With DFT (r2SCAN), we obtain for TaNiCu<sub>2</sub> [P4/mmm] a formation energy from the elements of 0.09 eV/atom.
With DFT (r2SCAN), we obtain for PbB<sub>2</sub>ZrS<sub>5</sub>O [P1] (remark: doubtful) a directionally averaged hole effective mass (harmonic mean) of 0.912 m_0.
With HISS+SOC, we obtain for PtS [P4<sub>2</sub>/m] ((001) in-plane biaxial strain of -0.75%) a calculated E<sub>g</sub>^dir of 1.914 eV, an E<sub>strain</sub> of 1.727 meV atom⁻¹ and a mean in-plane stress σ<sub>∥</sub> (positive = tensile) of -2.189 GPa. Experiment gives unstrained PtS (tetragonal, B17, P42/mmc) an optical gap of 0.8 eV (polycrystal).
With DFT-PBEsol, we obtain for LiCd<sub>2</sub>GaTe<sub>4</sub> [I-42m] (external pressure of 3 GPa) a mean atomic volume of 29.5 Å^3/atom.
Calculations on NaYSeTe [R3m] with mBEEF yield a formation energy from the elements of -1.71 eV/atom.
Calculations on CaFeOS [P21] (+1.2% biaxial strain in the (100) plane) with HISS yield a calculated bandgap energy of 4.01 eV. Experiment gives unstrained CaFeOS (polar hexagonal layered, CaZnOS type, P63mc) a band gap of 1.43 eV (powder, diffuse reflectance UV-visible spectroscopy).
With vdW-DF3-opt1, we obtain for ZrSe2 [R-3m] a calculated bandgap energy of 0.15 eV. When ZrSe2 (P-3m1) is measured, the band gap is 1.18 eV.
Calculations on BeHg<sub>3</sub>Te<sub>4</sub> [P-4m2] with DFT-PBEsol (remark: without LO-TO splitting) yield a highest Γ-point phonon frequency of 413 1/cm.
With r2SCAN+rVV10, we obtain for PCl<sub>3</sub> [P-1] a formation energy from the elements of -0.86 eV/atom.
Calculations on SnSiS<sub>2</sub>Se<sub>2</sub> [C2] with PET-OMat-S (machine-learned potential) yield an incompressibility of 19 GPa.
Calculations on Ge<sub>2</sub>BiAsSe<sub>5</sub> [Cm] with optB86b-vdW (remark: doubtful: it includes the strain energy of another functional's geometry) yield a formation energy from the elements of -0.19 eV/atom.
With DFT-PBEsol, we obtain for MgYCo<sub>4</sub> [F-43m] a C44 of 55.06 GPa, a maximum site-projected spin moment of 1.301 Bohr magnetons, a ν (Hill average) of 0.356, a polycrystalline longitudinal sound velocity of 5.293 km s⁻¹, a transverse sound velocity v<sub>t</sub> of the polycrystalline aggregate of 2.502 km s⁻¹ and a θ<sub>D</sub>^el of 349.8 K. Experimentally, MgYCo4 (F-43m) has an ordered moment of 1 μB (for Co, spontaneous magnetization per Co atom).
Calculations on BeMgCd2TeSe3 [Cm] with PBEsol+D3 yield a directionally averaged hole effective mass (harmonic mean) of 0.292 m_0.
Calculations on NaFe<sub>2</sub>IO<sub>6</sub> [R3] with HISS yield a transverse sound velocity v<sub>t</sub> of the polycrystalline aggregate of 2.361 km s⁻¹ and a θ<sub>D</sub>^el of 344.9 K.
With DFT-PBEsol, we obtain for InGaAlSb<sub>3</sub> [Imm2] a lowest zone-center optical phonon frequency (negative if imaginary) of 41.85 1/cm, a lattice thermal conductivity (κ<sub>xx</sub> + κ<sub>yy</sub> + κ<sub>zz</sub>)/3 at 300 K of 12.43 W/(m·K) and an isotopically pure lattice thermal conductivity κ<sub>pure</sub> at 300 K, averaged over x, y and z of 12.54 W/(m·K).
With DFT (r2SCAN), we obtain for Ti<sub>6</sub>Nb<sub>2</sub>VZn<sub>3</sub> [Cmmm] a N(E) within ~0.4 eV of E<sub>F</sub> of 1.258 states/eV per atom, a highest zone-center phonon frequency of the computed cell of 259.6 1/cm and a mixing enthalpy with respect to P4/mmm Ti<sub>2</sub>VZn and P4/mmm Ti<sub>2</sub>NbZn of 9.267 meV atom⁻¹.
With MS-B86bl, we obtain for TaSn<sub>2</sub>S<sub>2</sub>Se<sub>4</sub> [P3m1] (remark: doubtful: it includes the strain energy of another functional's geometry) a formation energy from the elements of -0.38 eV/atom.
Calculations on Mg2Hg4Se5S [Cm] (+1.5% biaxial strain in the (100) plane) with SevenNet-l3i5 (machine-learned potential) yield a lowest zone-center optical phonon frequency (negative if imaginary) of 25.06 1/cm.
With DFT (r2SCAN), we obtain for WNbFe [Imma] a formation energy from the elements of 0.36 eV/atom.
With hybrid DFT (HSE06), we obtain for CdHg<sub>3</sub>S<sub>3</sub>Te [R3m] a calculated bandgap energy of 0.50 eV.
Calculations on Y<sub>3</sub>NiZn<sub>2</sub>Al<sub>3</sub> [P-62m] with MACE-MPA-0 (machine-learned potential) yield an incompressibility of 68 GPa.
With B3LYP, we obtain for AgCuIn<sub>2</sub>Te<sub>4</sub> [I-42m] a calculated E<sub>g</sub>^dir of 0.921 eV.
With DFT-PBEsol, we obtain for K2LiSb [F-43m] a formation energy from the elements of -0.40 eV/atom.
Calculations on BaSi2 [P6/mmm] (+1% uniaxial strain along [11-20]) with MACE-MPA-0 (machine-learned potential) yield a mean atomic volume of 25.7 Å^3/atom. Experimentally, unstrained BaSi2 (P6/mmm) has a volume of 26.87 Å³/atom (diffraction).